First-principles data

Calculations on LiNbMoO6 (P21) with r2SCANh yield a volume of 11.6 Å3/atom.

Calculations on TiInSnB (P-3m1) with r²SCAN yield a volume of 17.6 Å3/atom.

Calculations on RbSrSb (P4/nmm) with r2SCAN+rVV10 yield a volume of 45.0 Å3/atom.

Calculations on Mg2SbI (P-3m1) with r2SCAN+rVV10 yield a volume of 29.7 Å3/atom.

Calculations on PbTiS3 (Pnma) with r²SCAN yield a volume of 22.1 Å3/atom.

With PBE, we obtain for UIr2B2C (I4/mmm) a volume of 12.5 Å3/atom.

With r²SCAN, we obtain for rhombohedral Cr2S3 (R-3) a volume of 17.2 Å3/atom.

With r2SCAN+rVV10, we obtain for Sr3B2Se6 (Pnnm) a volume of 29.1 Å3/atom.

Calculations on Li5CuAs2 (Pmmn) with r2SCAN+rVV10 yield a volume of 15.2 Å3/atom.

Calculations on RbMg2Sb2 (I4/mmm) with r²SCAN yield a volume of 31.3 Å3/atom.

With HSE06, we obtain for BaTlPbH (P3m1) a volume of 28.5 Å3/atom.

With r²SCAN, we obtain for AgZrS2 (P63/mmc) a volume of 22.0 Å3/atom.

With r²SCAN, we obtain for alamosite (PbSiO3) a volume of 15.0 Å3/atom. When it is measured, the volume is 14.79 Å³/atom (diffraction).

Calculations on CaPtH3 (Pm-3m) with PBE yield a volume of 10.5 Å3/atom.

With r²SCAN, we obtain for Ag6ZnGa (Fm-3m) a volume of 16.7 Å3/atom.

With r²SCAN, we obtain for Nb2O5 (Fmm2) a volume of 14.2 Å3/atom. Experimentally, Nb2O5 (C2/c) has a volume of 11.91 Å³/atom (diffraction).

Calculations on AgHgAuI4 (I-4) with r2SCAN+rVV10 yield a volume of 35.8 Å3/atom.

Calculations on LiMgSi (P-62m) with r²SCAN yield a volume of 17.5 Å3/atom.

Calculations on LiLaHoAl (F-43m) with r²SCAN yield a volume of 26.2 Å3/atom.

With r²SCAN, we obtain for Ba2ZnTeO6 (Fm-3m) a volume of 13.5 Å3/atom.

Calculations on KCu2S2 (P-3m1) with r2SCAN+rVV10 yield a volume of 18.9 Å3/atom.

Calculations on Zn6Ge3Se5S7 (P2221) with r²SCAN yield a volume of 22.2 Å3/atom.

With r2SCAN+rVV10, we obtain for Rb2Hg2PdBr8 (C2/m) a volume of 31.1 Å3/atom. Measurements on it find a volume of 31.24 Å³/atom (diffraction).

Calculations on CeHfO4 (P21) with r²SCAN yield a volume of 12.5 Å3/atom.